Computed values

According to HSE06, Mg₂Cd₂HgTe₅ [Imm2] has a calculated VBM–CBM gap of 1.8 eV.

At the HISS level, VGe [P2₁3] shows a calculated VBM–CBM gap of 0.0 eV.

At the LDA level, Li₂NaTa₃O₉ [P3̄m1] shows a calculated VBM–CBM gap of 2.2 eV.

According to HSE06, B2 CoGa (P = 6 GPa) has a calculated VBM–CBM gap of 0.0 eV.

At the HSE06 level, Ag₂CdSiS₄ [I4̄2m] shows a calculated VBM–CBM gap of 2.1 eV. Experimentally, Ag2CdSiS4 (Pmn21) has a band gap of 2.56 eV (powder, diffuse reflectance).

At the PBEsol level, FePt₂Cd [P4/mmm] shows a calculated VBM–CBM gap of 0.0 eV.

At the AM05 level, MgAl₅ [P1] shows a calculated VBM–CBM gap of 0.0 eV.

At the HISS level, Sn4Se3Te [R-3m] (on the lattice of Pb4Se3Te) shows a calculated VBM–CBM gap of 0.2 eV.

According to PBEsol, TiCuZn [P4mm] (same cell size and shape as TiRhZn) has a calculated VBM–CBM gap of 0.0 eV.

At the HSE06 level, RuAsSe [P2₁/c] shows a calculated VBM–CBM gap of 1.2 eV.

According to DD-r²SCANH, K₂Ca₂BiAs [P4mm] has a calculated VBM–CBM gap of 2.2 eV.

According to TASK, InGaZnO4 [R3m] (-2% biaxial strain in the (11-20) plane) has a calculated VBM–CBM gap of 2.7 eV. When unstrained InGaZnO4 (R-3m) is measured, the band gap is 3.5 eV (single crystal).

According to r2SCAN, Mo2TiSi3 [Amm2] (-0.75% uniaxial strain along [010]) has a calculated VBM–CBM gap of 0.0 eV.

At the LDA level, CrB-type niobium monoboride (+0.8% (001) biaxial strain) shows a calculated VBM–CBM gap of 0.0 eV. Experiment gives unstrained NbB (B_f, Cmcm) a band gap of 0 eV (a metal, no gap).

At the optB88-vdW level, MgSn₅ [P6̄2m] (+0.75% axial strain in the [0001] direction) shows a calculated VBM–CBM gap of 0.0 eV.

At the HSEsol level, PbCd₃TeSSe₂ [Cm] shows a calculated VBM–CBM gap of 1.9 eV.

According to HSE06+D3(BJ), HfPt₂S₅Se [P3m1] has a calculated VBM–CBM gap of 0.5 eV.

According to HISS, TiPd₇ [Fm3̄m] (-1.5% (001) biaxial strain) has a calculated VBM–CBM gap of 0.0 eV.

At the HISS level, Sc₂PBi [P6₃/mmc] (+1.5% (112̄0) biaxial strain) shows a calculated VBM–CBM gap of 0.0 eV.

According to PBEsol, BaScIn₂ [P4/mmm] (same cell size and shape as BaYIn₂) has a calculated VBM–CBM gap of 0.0 eV.

According to HSE06, HfZn₃Ga₃ [R3̄m] (same cell size and shape as VZn₃Ga₃) has a calculated VBM–CBM gap of 0.0 eV.

According to PBEsol+DMFT, Ca₂NiIn [P4/mmm] has a calculated VBM–CBM gap of 0.0 eV.

At the HSE06 level, Zn₄S₃Se [P4̄m2] shows a calculated VBM–CBM gap of 2.9 eV.

At the LDA level, Co2ZrGe2 [I4/mmm] (+1.6% biaxial strain in the (110) plane, other dimensions held) shows a calculated VBM–CBM gap of 0.0 eV.